DFT results

When CsH2NaPt [#160] is calculated with WC, the mean electron mass is 0.68 m_e.

We ran DFT (r2SCAN) on NbO2 (niobium(IV) oxide) [#160] and found that its density of states within about 0.4 eV of the Fermi level is 0.597 states/eV per atom.

We ran DFT (r2SCAN) on SrCa2MgO4 [Cmmm] and found that its volume is 13.4 Å³/atom.

When hexagonal mercury monoxide is calculated with MACE-MPA-0+D3(BJ) (machine-learned potential), the volume is 16.8 Å³/atom. In experiments on HgO (Imm2), the volume is 16.13 Å³/atom (diffraction).

We ran DFT-PBEsol on FeTe4Zn3 [#111] and found that its calculated band gap is 0.00 eV.

When AuCu2Rh [#123] is calculated with hybrid DFT (HSE06) (remark: doubtful: it relaxed to a cell whose proportions differ from the given one's by over 8%), the density of states within about 0.2 eV of the Fermi level is 0.482 states/eV per atom, the mean Fermi velocity is 5.464 10⁵ m/s, the shear modulus (Hill average) is 47.08 GPa, the Young's modulus (Hill average) is 129.2 GPa, the elastic constant C11 is 268.8 GPa and the elastic constant C12 is 75.74 GPa.

We ran hybrid DFT (HSE06) on CScY2Zn [#123] and found that its energy of formation is -0.44 eV/atom.

We ran DFT-PBEsol on AlGa2PAs2 [I-4m2] (remark: doubtful) and found that its mean electronic relative permittivity is 11.19 and its long-wavelength refractive index (mean over directions) is 3.345.

When Ta2NbAsSb2 [Amm2] is calculated with HSE12s (remark: without LO-TO splitting), the top optical phonon is 252 cm-1.

We ran CAM-B3LYP on Ca4SeTe3 [Cmmm] and found that its calculated smallest direct gap is 5.086 eV, its shear modulus (Hill average) is 28.54 GPa, its Young's modulus (Hill average) is 69.84 GPa, its Poisson's ratio (Hill average) is 0.224, its longitudinal speed of sound in a polycrystal is 4.403 km/s and its transverse speed of sound in a polycrystal is 2.627 km/s.

When C4HfSn2Ti [#156] ((11-20) plane strained biaxially by -3%) is calculated with DFT (r2SCAN), the strain normal to the (11-20) plane is 2.669 %.

When Ga3PdSr2 [#25] is calculated with hybrid DFT (HSE06), the density of states within about 0.2 eV of the Fermi level is 0.471 states/eV per atom.